Hartree-Fock predicts that TiAlO3 [R3m, no. 160] has a net magnetic moment of 0.2 μB per atom.
optB88-vdW gives CuAgIrBr6 [R3, no. 146] ((0001) plane strained biaxially by +2.4%) (remark: doubtful: the smearing may have much effect on the result) a net magnetic moment of 0.1 μB per atom.
r2SCAN gives RbLiIrCl6 [P-31c, no. 163] a net magnetic moment of 0.1 μB per atom.
When Fe3Ge (P63/mmc) is measured, the net moment is 1.64 μB/atom (give or take 0.09, at 5 K, by vibrating-sample magnetometry, on a polycrystal). PBEsol predicts that D019 Fe3Ge [P63/mmc, no. 194] (magnetic ordering: 90° spiral) has a net magnetic moment of 0.0 μB per atom.